First-principles data

Compound & Symmetry & Case & Method & Remark & Result & experiment \\
\hline
zinc-blende HgSe & F-43m & - & DFT-PBE & - & volume 30.7 Å³/atom & volume 28.07 Å³/atom (diffraction) \\
LaBiSc2O6 & I-42m & - & DFT-PBE & - & formation energy -2.86 eV/atom & - \\
HfGeTi2O8 & Pmm2 & (001) biaxial strain, ε = -1% & rVV10 & - & volume 11.4 Å³/atom & - \\
CuPH4 & Cmmm & - & MACE-MPA-0 (machine-learned potential) & doubtful: it includes the strain energy of another functional's geometry & formation energy 0.40 eV/atom & - \\
ordered Sn0.5Si0.5O2 & Cmmm & - & DFT-PBEsol & - & volume 10.0 Å³/atom & - \\
corundum-type diindium trioxide & - & (0001) biaxial strain, ε = -1% & PET-OMAD-S (machine-learned potential) & - & lowest optical phonon at the zone centre (negative if imaginary) 122.1 cm⁻¹ & - \\
Ta4NbV3C4 & Pm & - & DFT (LDA) & - & density of states within about 0.4 eV of the Fermi level 0.455 states/eV per atom & - \\
zinc-blende gallium monophosphide & - & under +4.5% shear between [110] and [001] & DFT-r2SCAN & without LO-TO splitting & highest zone-center phonon frequency 376 cm-1 & unstrained GaP (zincblende, F-43m): highest zone-centre phonon 365 cm⁻¹ (quoted experimental phonon frequency) \\